Simulation summary

When a (010) slab of Mg13Mn (#12) (t_film = 8.7 Å) is calculated with PET-OMat-S (machine-learned potential) (remark: not the ground state), the surface energy is 0.72 J/m2. When Ni2AlP (#14) is calculated with HSE (remark: doubtful: it includes the strain energy of another functional's geometry), the formation energy is -0.61 eV/atom. When Br(Te) (site 1 of 3) in MgHg2Te3 (#9) (1/18 substitution) is calculated with r²SCAN (remark: doubtful), the substitution energy is -0.04 eV. When V3WRu2 (#65) is calculated with r²SCAN, the lattice constant a is 4.262 Å, the lattice constant b is 12.78 Å, the lattice constant c is 6.031 Å, the density is 10.90 g/cm³, the mean distance to the nearest neighbour is 2.603 Å and the shortest distance between two atoms is 2.594 Å. We ran DFT-LDA on Si(Ga) in Mo2GaC MAX phase (1/8 substitution) and found that its density of states within about 0.4 eV of the Fermi level is 0.576 states/eV per atom. Experimentally, HfPdSi (Pnma) has a volume of 16.05 Å³/atom (diffraction). When HfPdSi (#11) is calculated with r²SCAN, the volume is 16.0 Å³/atom. We ran r²SCAN on a (010) slab of BaRu2O6 (#55) (t_film = 10.1 Å) and found that its work function is 5.51 eV. In experiments on undoped Li2O (Fm-3m), the band gap is 8.0 eV. We ran SCAN on P(O) in anticotunnite Li2O (1/16 substitution) and found that its calculated widest gap near the Fermi level is 3.980 eV and its calculated gap between filled and empty levels is 0.958 eV. We ran r2SCAN+SOC on a (110) slab of PtAgCu2 (#123) (t_film = 7.9 Å) (remark: doubtful: it includes the strain energy of another functional's geometry) and found that its surface energy is 1.62 J/m2. When Zr(Ti) in Tl3TiOF5 (#1) (1/4 substitution) is calculated with r2SCAN+rVV10 (remark: doubtful: it includes the strain energy of another functional's geometry), the substitution energy is -0.81 eV. When As substituting for Co in C15 TiCo2 (Fd-3m) (1 in 16) is calculated with PBEsol+DMFT, the largest lasting moment of a d shell in the paramagnet is 0.264 μB and the largest instantaneous moment of a d shell is 1.637 μB. When Al(Sn) (site 2 of 3) in Sn3SbBi3 (#2) (doped with 8.33% aluminum) is calculated with r²SCAN, the density of states within about 0.4 eV of the Fermi level is 0.491 states/eV per atom. We ran r²SCAN on Cd3ZnSe2Te2 (#38) and found that its lattice constant a is 4.392 Å, its lattice constant b is 8.863 Å and its lattice constant c is 12.45 Å. When Cd3Mg3Se5Te (#8) is calculated with MS0 (remark: doubtful: it includes the strain energy of another functional's geometry), the formation energy is -0.94 eV/atom. In the lab, Bi2Te3 (R-3m) shows a band gap of 0.1 eV (film, 2 layers, Scanning tunnelling spectroscopy). When a 2D slab of rhombohedral Bi2Te3 (1 ML) is calculated with r2SCAN+D3(BJ), the calculated band gap is 1.31 eV. We ran SOGGA on Mo(Nb) in WC-type NbN (doped with 5.56% molybdenum) and found that its density of states within about 0.4 eV of the Fermi level is 0.105 states/eV per atom. We ran r²SCAN on a (100) film of CaMg2Cu4 (about 13 Å thick (on the ordered crystal's own axes), with Co for the outermost Cu) and found that its work function is 4.00 eV. We ran HSE on CaMgLa2 (P4/mmm) and found that its calculated band gap is 0.00 eV. We ran GGA-PBEsol on the (001) surface of AuO (C2/c) (5.1 Å film) and found that its electron affinity is 5.98 eV. We ran r²SCAN on Cd(Mg) in half-Heusler MgNiSb (1/8 substitution) and found that its density of states within about 0.4 eV of the Fermi level is 0.459 states/eV per atom. We ran r²SCAN on a (001) slab of YIrGa (#62) (t_film = 3.8 Å) and found that its mean distance to the nearest neighbour is 2.571 Å, its distance between the film's outermost nuclei is 2.427 Å and its shortest distance between two atoms is 2.475 Å. We ran GGA-PBEsol on Hf2InTe4 (#10) and found that its density of states within about 0.4 eV of the Fermi level is 0.419 states/eV per atom. We ran r²SCAN on Ga5N3Se3 (Pmm2) and found that its volume is 16.3 Å³/atom. We ran PBEsol+DMFT on CrCo2Ga (#225) and found that its largest lasting moment of a d shell in the paramagnet is 2.336 μB and its largest instantaneous moment of a d shell is 2.895 μB. When neutral v(W) in CrTiWN3 (#156) (calculated in a cell of 24 atoms) is calculated with vdW-DF2, the density of states within about 0.4 eV of the Fermi level is 0.651 states/eV per atom. When a neutral H interstitial in CoPbO6At (P312) (27-atom cell) is calculated with HSE (remark: doubtful: differences from other cells or methods may come from unequal k-meshes, smearings or other settings), the largest spin moment on one atom is 0.360 μB. When a neutral C-on-Si antisite (site 1 of 3) in TiSi5C6 (R3) (48-atom cell, from the pure elements) is calculated with GGA-PBEsol (remark: doubtful: the cell isn't fully relaxed), the formation energy is 3.95 eV. We ran GGA-PBEsol on VIrAl2 (#225) and found that its lowest optical phonon at the zone centre (negative if imaginary) is 169.0 cm⁻¹. We ran TM on S substituting for Br in PdSe6Br2 (P-1) (1 in 6) and found that its calculated widest gap near the Fermi level is 0.516 eV and its calculated gap between filled and empty levels is 0.068 eV. When Al8C2S3O5 (#1) is calculated with HSE, the mean distance from S to its 3 nearest neighbours is 2.260 Å. We ran HSE on a (100) slab of In3P2As (#5) (t_film = 6.3 Å) and found that its calculated band gap is 1.24 eV. We ran GGA-PBEsol on TiV2Ru (#216) (remark: without LO-TO splitting) and found that its highest zone-center phonon frequency is 289 cm-1.